Co3CuAl4 (P4/mmm) | MACE-MPA-0 (machine-learned potential) | volume: 12 Å³/atom
hafnium silicate (No. 65) | LDA | volume: 10 Å³/atom; vs experimental value: HfSiO4 (I41/amd): volume 10.73 Å³/atom (diffraction)
Ruddlesden–Popper Sr3Ti2O7 (I4/mmm), -1.5% biaxial strain in the (110) plane | r2SCAN | volume: 13 Å³/atom; vs experimental value: unstrained Sr3Ti2O7 (I4/mmm): volume 12.92 Å³/atom (diffraction)
Ti3VO8 (No. 71), (100) biaxial strain, ε = -0.75% | SevenNet-0 (machine-learned potential) | volume: 11 Å³/atom
BaHOI (No. 186) | MS-B86bl | volume: 28 Å³/atom
Ti6CuRhPt4 (No. 69) | r2SCAN | volume: 15 Å³/atom
dizirconium silicide (No. 62), (001) biaxial strain, ε = +1.2% | PET-MAD-S 1.6 (machine-learned potential) | volume: 20 Å³/atom; vs experimental value: unstrained Zr2Si (I4/mcm): volume 19.39 Å³/atom (diffraction)
Pt2Li (Fd-3m) | HSE06 | volume: 17 Å³/atom; vs experimental value: volume 18.29 Å³/atom (diffraction)
Ba2HgS3 (Pnma) | PBEsol | volume: 27 Å³/atom
MnAu14Sn (No. 123) | MACE-MPA-0 (machine-learned potential) | volume: 18 Å³/atom
Zr4GaB (No. 124), under 10 GPa | optPBE-vdW | volume: 17 Å³/atom
bcc Ar (Im-3m) | rVV10 (remark: doubtful: two programs disagree under rVV10) | volume: 35 Å³/atom
Au3Ge (No. 139) | LDA | volume: 17 Å³/atom
C6N12O16 (No. 14), under 1 GPa | r2SCAN+D3(BJ)-ATM | volume: 11 Å³/atom; vs experimental value: C6N12O16 (P21/c) at ambient pressure: volume 12.14 Å³/atom (298 K, diffraction)
CaGa4O7 (No. 15), uniaxial strain ∥ [100]: +1.6% | PBEsol | volume: 14 Å³/atom; vs experimental value: unstrained CaGa4O7 (C2/c): volume 13.36 Å³/atom (diffraction)
AuAlSe2 (No. 166) | PET-OMAD-S (machine-learned potential) | volume: 22 Å³/atom
LaFe (Cmcm) | r2SCAN | volume: 25 Å³/atom
ScIn3C3 (P63/mmc) | PBEsol | volume: 15 Å³/atom
MgCuSTe (No. 123), under 3 GPa | PBEsol | volume: 19 Å³/atom
CuCd2GaS4 (I-42m) | r2SCAN | volume: 22 Å³/atom
C10F8 (P21/c), at 1 GPa | rVV10 | volume: 11 Å³/atom; vs experimental value: C10F8 (P21/c) at ambient pressure: volume 11.76 Å³/atom (100 K, diffraction)
Ti4RuCo4Ni (No. 123), (001) biaxial strain, ε = +1.5% | PET-OMat-S (machine-learned potential) | volume: 13 Å³/atom
Pd2Zn (No. 62) | PBEsol | volume: 14 Å³/atom
Bi2TlS4Cl (C2/m), at 1.5 GPa | HSE06 | volume: 24 Å³/atom